Computed values

With GGA-PBEsol, we obtain for MgAs2O6 (P42/mnm) a volume of 9.5 Å³ per atom.
With PET-OMat-S (machine-learned potential), we obtain for TbYAl8 (Imm2) a volume of 19.1 Å³ per atom.
Calculations on VNbO$_{4}$ (No. 113) with GGA-PBE yield a volume of 11.1 Å³ per atom.
With PET-OMAD-S+D3(BJ) (machine-learned potential), we obtain for BiSb$_{3}$Te$_{6}$ (No. 8) a volume of 30.1 Å³ per atom.
Calculations on Hg$_{5}$S$_{3}$Te$_{2}$ (No. 160) with PET-OMat-S (machine-learned potential) yield a volume of 30.9 Å³ per atom.
Experimentally, CsI (Pm-3m) has a volume of 47.62 Å³/atom (diffraction). Calculations on CsI (Fm-3m) with r²SCAN yield a volume of 59.3 Å³ per atom.
With PET-OMAD-S (machine-learned potential), we obtain for In2CN (R-3m) a volume of 13.2 Å³ per atom.
With MACE-MPA-0 (machine-learned potential), we obtain for KLaTi$_{2}$O$_{6}$ (No. 38) a volume of 12.3 Å³ per atom.
Calculations on SiGe$_{3}$ (No. 115) with Tersoff (force field) yield a volume of 21.9 Å³ per atom.
Calculations on In$_{2}$AlGaSb$_{4}$ (No. 6) with GGA-PBE yield a volume of 33.0 Å³ per atom.
With GGA-PBE, we obtain for Zr$_{2}$TiN$_{3}$ (No. 139) a volume of 11.4 Å³ per atom.
With EAM (force field), we obtain for Ta$_{2}$W$_{2}$Mo (No. 42) a volume of 16.6 Å³ per atom.
In the lab, Al2O3 (R-3c) shows a volume of 8.53 Å³/atom (diffraction). With GGA-PBE, we obtain for corundum (Al$_{2}$O$_{3}$) a volume of 8.8 Å³ per atom.
Calculations on Li$_{3}$PS$_{4}$ (No. 121) with GGA-PBE yield a volume of 20.0 Å³ per atom.
With GGA-PBE, we obtain for VMnCrAlO$_{6}$ (No. 146) a volume of 9.9 Å³ per atom.
Calculations on FeMoSi$_{2}$ (No. 4) with MACE-MPA-0 (machine-learned potential) yield a volume of 13.0 Å³ per atom.
With Stillinger-Weber (force field), we obtain for CdHg$_{7}$Zn$_{2}$Te$_{10}$ (No. 1) a volume of 32.6 Å³ per atom.
Experimentally, ZrO2 (P42/nmc) has a volume of 11.16 Å³/atom (diffraction). With GGA-PBE, we obtain for ZrO2 (P42/nmc) a volume of 11.6 Å³ per atom.
With GGA-PBEsol, we obtain for La2PtO4 (I4/mmm) a volume of 14.6 Å³ per atom.
Calculations on Mg3S2Te (P31m) with PET-MAD-S 1.6 (machine-learned potential) yield a volume of 25.9 Å³ per atom.
With revPBE+D3(BJ), we obtain for CsKAgSbCl$_{6}$ (No. 216) a volume of 30.7 Å³ per atom.
With GGA-PBE, we obtain for HfGeZrTiO$_{8}$ (No. 3) a volume of 12.9 Å³ per atom.
With r2SCAN+SOC, we obtain for SnGe2N4 (Pm) a volume of 13.6 Å³ per atom.
With r²SCAN, we obtain for RuPt2NiAl4 (Pmmm) a volume of 13.4 Å³ per atom.
As measured, Mg2SiO4 (Fd-3m) has a volume of 9.36 Å³/atom (diffraction). With MACE-MPA-0 (machine-learned potential), we obtain for Mg2SiO4 (Fd-3m) a volume of 9.8 Å³ per atom.
Calculations on GeSnSi$_{2}$O$_{8}$ (No. 10) with optB86b-vdW yield a volume of 9.4 Å³ per atom.
With PET-OMAD-S (machine-learned potential), we obtain for Ta$_{2}$Si (No. 140) a volume of 15.8 Å³ per atom.
Calculations on GaAlPSb (No. 160) with PET-OMat-S (machine-learned potential) yield a volume of 25.5 Å³ per atom.
In experiments on InSb (F-43m), the volume is 34.12 Å³/atom (diffraction). Calculations on wurtzite InSb (No. 186) with SevenNet-l3i5+D3(BJ) (machine-learned potential) yield a volume of 35.1 Å³ per atom.
Calculations on CoNi$_{3}$GeSi$_{3}$ (No. 6) with PET-OMat-S (machine-learned potential) yield a volume of 12.4 Å³ per atom.
Calculations on YSc$_{2}$AlN$_{4}$ (No. 10) with GGA-PBEsol yield a volume of 11.4 Å³ per atom.
With PBEsol+D3, we obtain for CdHgTe$_{2}$ (No. 31) a volume of 33.6 Å³ per atom.